When yttrium indium telluride (Y3InTe6) [R3m, No. 160] (with the lattice vectors of Bi3InTe6) is calculated with r2SCAN+D3(BJ), the average nearest-neighbor distance ⟨dNN⟩ is 3.000 Å and the avg. NN distance at the Y site (6 neighbors) is 3.091 Å.
We ran evGW0@r2SCAN on vacancy-ordered double perovskite Cs2PtCl6 [Fm-3m] (+0.8% uniaxial strain along [110]) and found that its calculated Eg is 5.0 eV. Experimentally, unstrained Cs2PtCl6 (Fm-3m) has an optical gap of 2.16 eV (powder).
When manganese phosphide (Mn3P) [I-4, No. 82] ([001] axis strained uniaxially by +0.8%) is calculated with DFT-PBEsol, the lattice constant a is 8.759 Å, the unit-cell parameter c is 4.401 Å, the theoretical density is 7.702 g/cc, the average nearest-neighbor distance ⟨dNN⟩ is 2.238 Å, the smallest first-neighbour distance of manganese is 2.216 Å and the distance from Mn to its farthest first-shell neighbor is 2.800 Å. Experiment gives unstrained Mn3P (Fe3P type, I-4) a = 9.178 Å (X-ray diffraction). Experiment gives unstrained Mn3P (I-4) a density of 6.7 g/cm³.
We ran DFT-r2SCAN on strontium copper oxide (SrCu2O3) [Cmmm, No. 65] ([001] axis strained uniaxially by +1.5%) and found that its lattice constant a is 3.929 Å, its b is 11.48 Å, its unit-cell parameter c is 3.568 Å, its theoretical density is 5.419 g/cc, its average nearest-neighbor distance ⟨dNN⟩ is 2.021 Å and its smallest first-neighbour distance of copper is 1.896 Å. When SrCu2O3 (Cmmm) is measured, a = 3.931, b = 11.563, c = 3.493 Å (powder, diffraction, on the paper's own axes).
We ran vdW-DF3-opt2 on C6H6N2O4S [Cc, No. 9] (sheared by +2.25% between the [001] and [010] axes) and found that its calculated Eg is 2.7 eV.
We ran PET-OMAD-S (machine-learned potential) on the La-Rh-Ag-In compound La4RhAg2In [R-3m, No. 166] and found that its C11 is 62.00 GPa, its C12 is 70.81 GPa, its C13 is 42.47 GPa, its C33 is 116.0 GPa and its C44 is 11.79 GPa.
We ran DFT-HSE06 on Mg4Zn3CdSe8 [C2] (+1.5% uniaxial strain along [001]) and found that its electron effective mass is 0.17 m0.
When ordered SnS1.5Te0.5 [P3m1, No. 156] is calculated with HSE06+D3(BJ), the average DOS within approximately ±0.2 eV of the Fermi level is 0.175 states/eV per atom.